Formula; Space group; Case; measured; Method; Remark; Result
ordered Mg₀.₅Zn₀.₅O; Cm, #8; (010) in-plane biaxial strain of +0.5%; -; SevenNet-0 (machine-learned potential); -; V/N 12 Å^3/atom
fcc Au; -; at p = 6 GPa; Au (ccp, Fm-3m) at ambient pressure: melting point 1063 °C; PBEsol; -; "mean density of states in a window of roughly ±0.2 eV centred on E_F 0.278 states/eV per atom; average v_F 13.50 10⁵ m/s; melting temperature T_m 1417 K"
BiInH₆; P4/mmm, #123; P4/mmm configuration, 67% heteroatomic pairs; -; PBE; doubtful: it includes the strain energy of another functional's geometry; ΔE vs. Fm-3m order 4.647 meV per atom
La₆AlPb; P4/mmm, #123; -; -; PBEsol; -; heat of formation -0.3 eV per atom
Ga₂Al₃NP₄; Cm, #8; (100) in-plane biaxial strain of -1.5%; -; PBEsol; -; "hole effective mass (harmonic mean over directions) 0.400 mₑ; E_strained − E_unstrained 5.058 meV per atom; average of the two in-plane principal stresses (tension taken as positive) -3.026 GPa"
TiO₂-II; Pbcn, #60; uniaxially strained by -0.5% along [001]; -; PET-MAD-S 1.6 (machine-learned potential); -; "E_strained − E_unstrained 0.212 meV per atom; uniaxial tensile stress (negative in compression) -1.343 GPa"
ordered Ge₀.₈₇₅Si₀.₁₂₅; Amm2, #38; -; -; Tersoff (force field); without LO-TO splitting; highest phonon wavenumber at q = 0 (without LO–TO splitting) 419 cm^-1
ordered SnZr₀.₅Ti₀.₅O₃; P4mm, #99; -; -; SevenNet-0 (machine-learned potential); -; frequency of the lowest Γ-point optical mode (negative values denote imaginary frequencies) -51.79 cm^-1
Na₂YAgBr₆; Fm-3m, #225; -; -; PW91; -; effective mass of electrons 0.37 mₑ
Sr₂Ca₂Mn₃F₁₄; P-62m, #189; -; -; r2SCAN; -; net magnetization 0.2 μB per atom
anatase-type SnO2; I41/amd; -; SnO2 (P42/mnm): volume 11.92 Å³/atom (diffraction); PBEsol; -; V/N 14 Å^3/atom
Hf2Ti3N5; C2/m; +0.75% uniaxial strain along [001]; -; rSCAN; -; mean density of states in a window of roughly ±0.2 eV centred on E_F 0.379 states/eV per atom
ScGa3N4; Pm-3m; +1.5% biaxial strain in the (110) plane; -; SevenNet-l3i5 (machine-learned potential); -; "E_strained − E_unstrained 5.882 meV per atom; average of the two in-plane principal stresses (tension taken as positive) 5.972 GPa"
Rb₂Co₃CrF₁₂; C2/m, #12; -; -; PBE+U; -; max. atomic spin moment m_s 3.230 μ_B
ordered Cd₀.₄Zn₀.₆Se₀.₄Te₀.₆; Cm, #8; -; -; PBE; -; V/N 29 Å^3/atom
ilmenite (TiFeO₃); -; uniaxially strained by +2% along [0001]; unstrained TiFeO3 (R-3): ordered moment 4 μB (for Fe, approximate, neutron diffraction); HSEsol; -; max. atomic spin moment m_s 3.668 μ_B
ordered Hf₀.₅Zr₀.₅N; Amm2, #38; -; -; PBE; -; V/N 12 Å^3/atom
NaFeMnO₄; Imma, #74; uniaxially strained by +1.5% along [001]; -; LAK; -; net magnetization 0.3 μB per atom
GaAl₂PAs₂; I-4m2, #119; -; -; r2SCAN; -; calculated lowest direct band-gap energy E_dir 1.816 eV
Y4Sc3AlN8; P2/m; -; -; PET-OMat-S (machine-learned potential); -; frequency of the lowest Γ-point optical mode (negative values denote imaginary frequencies) -53.75 cm^-1
rock-salt AlN; -; (111) in-plane biaxial strain of +0.8%; -; PBE+D2; -; "E_strained − E_unstrained 2.226 meV per atom; average of the two in-plane principal stresses (tension taken as positive) 5.433 GPa"
TaSiC₂; R3m, #160; uniaxially strained by -1.6% along [1-100]; -; PBE; -; "mean density of states in a window of roughly ±0.2 eV centred on E_F 0.399 states/eV per atom; average v_F 3.565 10⁵ m/s; E_strained − E_unstrained 3.614 meV per atom; uniaxial tensile stress (negative in compression) -5.361 GPa"
ordered LiTa₀.₅Nb₀.₅O₃; C2, #5; -; -; r2SCAN; -; V/N 12 Å^3/atom
zinc-blende MgO; -; using the ZnO cell parameters; "MgO (phase not stated): Poisson's ratio 0.18 (zero pressure); unstrained MgO (Fm-3m): shear modulus 132 GPa (ceramic, 298 K, extrapolated to zero porosity); unstrained MgO (cubic, Fm-3m): Young's modulus 320 GPa"; PET-OMat-S (machine-learned potential); -; "Voigt–Reuss–Hill shear modulus 52.93 GPa; E_Hill 136.7 GPa; C11 147.1 GPa; C12 90.62 GPa; C44 80.53 GPa; Poisson's ratio ν_H in the Hill approximation 0.292"